* Al8 Cu2 Pt1 Ru1 (C2), +0.5% (001) biaxial strain: SevenNet-l3i5 (machine-learned potential) V/N 15.5 A^3/atom
* F6 K1 Na2 Sc1 (Fm-3m): DFT (PBEsol) V/N 17.4 A^3/atom
* jadeite (NaAlSi2O6) (C2/c): DFT (PBEsol) V/N 10.3 A^3/atom [expt.: volume = 10.05 Å³/atom (297 K, diffraction)]
* C4 Hf6 N3 Nb1 (R3m): DFT (PBEsol) V/N 11.8 A^3/atom
* B1 N2 Sb1 (P-3m1): rev-vdW-DF2 V/N 14.0 A^3/atom
* Hf1 Si4 Ti2 Zr1 (Pm), -1.5% uniaxial strain parallel to [001]: DFT (PBE) V/N 16.2 A^3/atom
* NaH2N (P42/ncm): PBE+D3(BJ) V/N 9.2 A^3/atom [expt.: NaH2N (Fddd): volume = 11.79 Å³/atom (diffraction)]
* Ag1 H2 Li1 O2 (Pm), under an applied pressure of 4 GPa: DFT (PBEsol) V/N 9.2 A^3/atom
* L12 FePd3 (Pm-3m): revPBE V/N 15.0 A^3/atom
* Ag1 Al1 O8 Pt3 (R3m), +2% (0001) biaxial strain: MACE-MPA-0+D3(BJ) (machine-learned potential) V/N 12.1 A^3/atom
* Hg2 Mg1 Se1 Te2 (P3m1): DFT (PBE) V/N 33.8 A^3/atom
* TiGeO4 (P-421m): DFT (PBEsol) V/N 9.9 A^3/atom
* Pd3Cd7 (Im-3m): PET-OMat-S (machine-learned potential) V/N 21.8 A^3/atom
* Co1 Ge7 Ni7 Si1 (Cm), +0.75% (100) biaxial strain: DFT (PBEsol) V/N 13.0 A^3/atom
* In3 Ni2 (P-3m1): DFT-LDA V/N 16.9 A^3/atom [expt.: volume = 17.65 Å³/atom (diffraction)]
* Ag6ZnSi (Pmm2), +0.75% biaxial strain in the (001) plane: r2SCAN meta-GGA V/N 16.7 A^3/atom